First-principles data

DFT (PBEsol) gives beta-Si<sub>3</sub>N<sub>4</sub> [P6<sub>3</sub>/m, hexagonal] (+1.6% biaxial (0001) strain at constant perpendicular cell length) (remark: without LO-TO splitting) a highest-frequency Γ mode without LO–TO splitting of 1004 cm⁻¹. Experiment gives unstrained Si3N4 (P63/m) a highest zone-centre phonon of 1047 cm⁻¹ (Raman).
DFT (PBE) gives a sheet of InSe (+1% biaxial strain in its plane) (remark: without LO-TO splitting) a highest-frequency Γ mode without LO–TO splitting of 212 cm⁻¹.
PET-MAD-S 1.6+D3(BJ) (machine-learned potential) predicts that hexagonal Ga<sub>4</sub>Se<sub>3</sub>S [P-6m2, hexagonal] (remark: without LO-TO splitting) has a highest-frequency Γ mode without LO–TO splitting of 338 cm⁻¹. As measured, Ga4Se3S (alloy, P-6m2) has a highest zone-centre phonon of 324.9 cm⁻¹ (300 K, Raman scattering).
DFT (PBEsol) predicts that monoclinic KO<sub>3</sub>Cl [P2<sub>1</sub>/m, monoclinic] (remark: without LO-TO splitting) has a highest-frequency Γ mode without LO–TO splitting of 936 cm⁻¹. In the lab, it shows a highest zone-centre phonon of 982 cm⁻¹ (Raman).
EAM (force field) predicts that Ni3Au5 [P4mm] (remark: without LO-TO splitting) has a highest-frequency Γ mode without LO–TO splitting of 229 cm⁻¹.
PET-MAD-S 1.6 (machine-learned potential) gives cubic Hg<sub>3</sub>NF<sub>3</sub> [Pm-3m, cubic] (remark: without LO-TO splitting) a highest-frequency Γ mode without LO–TO splitting of 316 cm⁻¹.
MACE-MPA-0 (machine-learned potential) gives Li3Mg [Fm-3m] (remark: without LO-TO splitting) a highest-frequency Γ mode without LO–TO splitting of 333 cm⁻¹.
DFT (PBEsol) gives SiGe [P3m1] (+0.75% biaxial strain in the (0001) plane) (remark: without LO-TO splitting) a highest-frequency Γ mode without LO–TO splitting of 467 cm⁻¹. Experimentally, Si0.5Ge0.5 (diamond-type random alloy, Fd-3m) has a highest zone-centre phonon of 490 cm⁻¹ (film, 300 K, Raman scattering).
PET-OMAD-S (machine-learned potential) gives SrGaSnH [P3m1] (remark: without LO-TO splitting) a highest-frequency Γ mode without LO–TO splitting of 1174 cm⁻¹.
DFT (PBEsol) gives Al2PAs [R3m] (+1.2% biaxial strain in the (0001) plane) (remark: without LO-TO splitting) a highest-frequency Γ mode without LO–TO splitting of 412 cm⁻¹.
MACE-MPA-0 (machine-learned potential) predicts that rhombohedral InAlSb<sub>2</sub> [R3m, rhombohedral] (external pressure of 2 GPa) (remark: without LO-TO splitting) has a highest-frequency Γ mode without LO–TO splitting of 305 cm⁻¹.
MEAM (force field) predicts that monoclinic Fe<sub>5</sub>Co<sub>2</sub>Ni<sub>3</sub> [P2/m, monoclinic] (remark: without LO-TO splitting) has a highest-frequency Γ mode without LO–TO splitting of 353 cm⁻¹.
GFN1-xTB (tight binding) gives CuPt-ordered GaAlAs<sub>2</sub> [R3m, rhombohedral] (remark: without LO-TO splitting) a highest-frequency Γ mode without LO–TO splitting of 323 cm⁻¹.
r²SCAN+rVV10 predicts that hexagonal InGaSe<sub>2</sub> [P6<sub>3</sub>mc, hexagonal] (remark: without LO-TO splitting) has a highest-frequency Γ mode without LO–TO splitting of 270 cm⁻¹.
DFT-LDA predicts that cubic Al<sub>3</sub>Au [Pm-3m, cubic] (remark: without LO-TO splitting) has a highest-frequency Γ mode without LO–TO splitting of 309 cm⁻¹.
PET-OMat-S (machine-learned potential) gives rhombohedral Mg<sub>2</sub>CdZn<sub>3</sub>O<sub>6</sub> [R3, rhombohedral] (uniaxial [0001] strain of +2.4%, laterally clamped) (remark: without LO-TO splitting) a highest-frequency Γ mode without LO–TO splitting of 538 cm⁻¹.